Simulation summary

[HSE06+D3] C7H16F3NO3S in P-1, at 0.5 GPa: length of lattice vector a = 7.584 Å, length of lattice vector b = 8.456 Å, lattice constant c = 8.688 Å, density = 1.500 g/cm³, average nearest-neighbor distance = 1.160 Å, minimum first-shell distance around S = 1.427 Å [experiment: C7H16F3NO3S (P-1): a = 7.907, b = 8.817, c = 8.921 Å (single crystal, 173 K, single-crystal X-ray diffraction, on the paper's own axes)]
[HSE06] KAg3CdC6N6 in P312: length of lattice vector a = 7.190 Å, lattice constant c = 8.233 Å, density = 2.844 g/cm³, average nearest-neighbor distance = 1.495 Å